Simulation summary

rhombohedral lanthanum aluminum oxide (R-3c), under uniaxial strain of +0.8% in the [0001] direction / HSE / theoretical smallest direct gap 5.399 eV [measured: unstrained LaAlO3 (R-3c): band gap = 5.6 eV (single crystal, optical measurement)]
kesterite-type CZTSe, under an applied pressure of 6 GPa / HSE / theoretical smallest direct gap 0.986 eV [measured: Cu2ZnSnSe4 (I-4) at ambient pressure: band gap = 1.0 eV]
tetragonal Cs₂Rb₂OIBr (I4mm) / DSH / theoretical smallest direct gap 4.256 eV
CaTiO3 (R-3), on the lattice of CaZrO3 / GGA-PBEsol / theoretical smallest direct gap 3.508 eV [measured: unstrained CaTiO3 (orthorhombic perovskite, Pnma): smallest direct gap = 3.5 eV (Gamma-Gamma, approximate)]
monoclinic Zn₅S₂SeTe₂ (Cm), (001)-plane biaxial strain: +2% / GGA-PBEsol / theoretical smallest direct gap 0.996 eV
monoclinic Cd₂ICl₃ (Cm) / r²SCAN / theoretical smallest direct gap 2.869 eV
zinc blende SiGe, under uniaxial strain of +1.5% in the [110] direction / HSE / theoretical smallest direct gap 2.298 eV / energy relative to the unstrained cell 2.322 meV/atom / uniaxial stress, positive in tension 2.302 GPa
Ga4Al4TeSe7 (P3m1), +2% uniaxial strain along [11-20], other dimensions held / vdW-DF / theoretical smallest direct gap 1.121 eV
tetragonal In₂CdF₄ (I4/mmm), (001)-plane biaxial strain: +2.4% / rVV10 / theoretical smallest direct gap 1.415 eV
trigonal GaAlBP₃ (P3m1), (0001)-plane biaxial strain: +1.5% / evGW0@r2SCAN / theoretical smallest direct gap 1.972 eV
tetragonal KTaAs₂ (I-42d), +1.6% equibiaxial strain in (001), other strain components zero / r2SCAN+SOC / theoretical smallest direct gap 0.828 eV
monoclinic Ca₂In₃GaTe₈ (Pm), (010)-plane biaxial strain: +3.6% / HSEsol / theoretical smallest direct gap 1.725 eV / energy relative to the unstrained cell 16.65 meV/atom / mean in-plane stress, positive in tension 2.126 GPa
CdHgZn2S4 (R3m), -4.5% uniaxial strain along [11-20] / DD-r2SCANH / theoretical smallest direct gap 1.840 eV
Cd5STe4 (R3m) / HSE / theoretical smallest direct gap 1.145 eV
cubic silver arsenide (Pm-3m) / WC / theoretical smallest direct gap 1.383 eV
tetragonal MgAg₂SiSe₄ (I-4), at the lattice parameters of MgAg₂SiS₄ / r2SCAN+rVV10 / theoretical smallest direct gap 2.147 eV